At the rev-vdW-DF2 level, MnNbS4 in P2/m shows a formation energy from the elements of -0.91 eV per atom.

At the GGA-PBEsol level, CrCo6Sn in P4/mmm (remark: doubtful) shows a net spin moment of 0.49 μB per atom.

At the rev-vdW-DF2 level, TiSnPtSe6 in Cm shows a harmonic mean of the directional hole effective masses of 0.386 m_0.

At the GGA-PBEsol level, HfCu4Zn in F-43m (-1.5% uniaxial strain along [110]) shows a volume of 13.2 Å³ per atom.

According to BEEF-vdW, Ta4Pd in I4/m (remark: without LO-TO splitting) has a maximum zone-center phonon frequency (no LO-TO splitting) of 175 cm-1.

At the r²SCAN level, PtCu6Al in P-6m2 (in the PtCu6In lattice) shows an average distance from each atom to its closest neighbor of 2.624 Å and a ⟨dNN⟩ (Al site, 12-fold coordination) of 2.650 Å.

According to r²SCAN, FeCSi in C2/m (spins alternating (010) planes) has a largest on-site spin moment of 0.982 Bohr magnetons and a ΔE relative to the FM-initialized calculation of -26.62 meV per Fe atom.

According to optB88-vdW, Zr2GaB in R-3m (-1% biaxial strain parallel to (11-20)) has a computed bandgap energy of 0.00 eV.

According to rev-vdW-DF2, HfSnS2Te2 in Imma has a formation energy from the elements of -0.76 eV per atom.

According to HSE06, tetragonal SrSnO3 in I4/mcm has a me* of 0.29 m_0.

At the MACE-MPA-0 (machine-learned potential) level, CeN in Fm-3m (+0.5% biaxial strain in the (111) plane) shows a volume of 16.2 Å³ per atom. In the lab, unstrained CeN (Fm-3m) shows a volume of 15.73 Å³/atom (diffraction).

At the rev-vdW-DF2 level, Nb2SiSe2 in R-3m shows a volume of 20.1 Å³ per atom.

According to GGA-PBEsol, FePtCuNi2 in Cm (R3m configuration, 40% heteroatomic pairs) has a crystal density of 11.98 g/cm^3 and an average distance from each atom to its closest neighbor of 2.485 Å.

At the GGA-PBEsol level, NbPtIn in P-62m shows a formation energy from the elements of -0.32 eV per atom.

At the PET-OMat-S+D3(BJ) (machine-learned potential) level, HfZr2Se6 in P-31m (P-31m configuration, 33% heteroatomic pairs) shows a formation energy from the elements of -1.34 eV per atom.

At the TM level, Hf6NiBi2 in P-62m shows a density of states within about 0.2 eV of the Fermi energy of 0.601 states/eV per atom.